Simulation summary

crystal & space group & system & experimental value & method & remark & volume [Å^3/atom] \\
\hline
trigonal TiHfAu & P-3m1 & - & - & HSE06 hybrid DFT & - & 18.3 \\
orthorhombic Cd2ZnS2Se & Imm2 & - & - & SCAN+rVV10 & - & 24.0 \\
rhombohedral Sn3GeSi10 & R3m & - & - & GFN1-xTB (tight binding) & - & 24.2 \\
CuNb2Sb3 & P-4m2 & - & - & r2SCAN meta-GGA & - & 19.8 \\
chalcopyrite CGSe & - & - & volume = 21.76 Å³/atom (293 K, diffraction) & DFT-LDA & - & 20.8 \\
AgCdGaTe3 & P1 & - & - & MACE-MPA-0 (machine-learned potential) & - & 33.5 \\
Cs2TlVSe4 & I-42m & at 1 GPa & - & MACE-MPA-0 (machine-learned potential) & - & 34.6 \\
orthorhombic Sc2Se2Te & Immm & +1% biaxial strain in the (100) plane & - & DFT (PBEsol) & - & 26.2 \\
Pd6In3Hf2Ga & Cmmm & - & - & HSE12s & - & 17.3 \\
tetragonal ordered Fe3Al0.5Ga0.5Si2 & I4/mmm & -1.5% uniaxial strain along [001] & - & PET-MAD-S 1.6 (machine-learned potential) & - & 10.5 \\
tetragonal CeCo2P2 & I4/mmm & - & - & r2SCAN meta-GGA & doubtful & 14.4 \\
Ti6NbV2Zn3 & Cmmm & - & - & SevenNet-l3i5 (machine-learned potential) & - & 15.8 \\